| Compound | Symmetry | experiment | Method | Remark | Calculated band gap [eV] |
|---|---|---|---|---|---|
| Ca3Cr2O8 | C2 | - | hybrid DFT (HSE06) | - | 2.30 |
| Rb5TaS4F2 | No. 38 | - | hybrid DFT (HSE06) | - | 4.03 |
| K4Pm3AcO8 | No. 166 | - | DFT (r2SCAN) | 4f levels left out | 3.92 |
| NaIO2F2 | No. 63 | - | hybrid DFT (HSE06) | - | 6.01 |
| BiMnO3 (bismuth manganite) | No. 62 | BiMnO3 (monoclinic distorted perovskite, C2/c): band gap = 0.9 eV (powder, soft X-ray emission and absorption) | hybrid DFT (HSE06) | - | 1.63 |
| Ca2AlMoO5 | No. 9 | - | hybrid DFT (HSE06) | - | 2.22 |
| C22H28Br2N4O2PtS2 | No. 2 | - | hybrid DFT (HSE06) | - | 3.24 |
| Mg30CoSnO32 | No. 123 | - | hybrid DFT (HSE06) | - | 2.25 |